## Pb5CdS6 (P-3m1)
SevenNet-l3i5 (machine-learned potential) results
Hill shear modulus: 20.38 GPa
VRH-averaged elastic modulus E: 54.57 GPa
elastic modulus C11: 77.53 GPa
elastic modulus C12: 46.26 GPa
elastic modulus C13: 44.63 GPa
elastic modulus C33: 81.62 GPa

## TiPd7 (Fm-3m)
HISS results
volume per atom: 14.8 Å^3/atom

## TeAsCl (P3m1, no. 156)
rVV10 results
volume per atom: 27.5 Å^3/atom

## Ba2AuSb (Fm-3m, no. 225)
r2SCAN results
lattice parameter a: 8.265 Å
calculated density: 6.980 g/cm^3
mean nearest-neighbour (NN) spacing: 3.579 Å
minimum first-shell distance around Ba: 3.579 Å
d_max from Ba to its first coordination shell: 3.579 Å

## TiIrRhCu (F-43m)
HSE12s results
theoretical bandgap: 0.00 eV

## TiNiCu (I4mm, no. 107)
r2SCAN results
DOS within ~0.2 eV of E_F: 0.422 states/eV per atom
average Fermi velocity: 3.876 10⁵ m/s
free-carrier plasma energy averaged over all directions: 3.902 eV
Drude ħω_p (ab-plane component): 4.194 eV
Drude plasma energy ħω_p along the c axis: 3.242 eV
directionally averaged resistivity–mean free path product: 14.10 10⁻¹⁶ Ω m²

## ordered Ge0.8Sn0.2S0.2Se0.8 (R3m, no. 160)
r2SCAN results
remark: doubtful: it relaxed to a cell whose proportions differ from the given one's by over 8%; without LO-TO splitting
highest Γ-point phonon frequency: 258 cm-1

## HfNiCuIn (F-43m, no. 216)
LDA results
DOS within ~0.2 eV of E_F: 0.400 states/eV per atom
average Fermi velocity: 4.541 10⁵ m/s

## MgLa2SnO6 (R-3, no. 148)
OFR2 results
volume per atom: 12.7 Å^3/atom

## ordered InGa0.5Al0.5Sb0.5As2.5 (Cm, no. 8), uniaxial [001] strain of +1.5%
PBEsol results
volume per atom: 26.5 Å^3/atom

## alpha-SnS (Pnma), -2% uniaxial strain along [001]
HSE06 results
theoretical lowest direct bandgap: 1.698 eV
lab value: unstrained SnS (orthorhombic puckered-layer (Pmcn), Pnma): smallest direct gap = 1.28 eV (300 K, polarized reflection/transmission)

## Cs2LiInCl6 (P-3m1)
PBEsol results
theoretical bandgap: 3.58 eV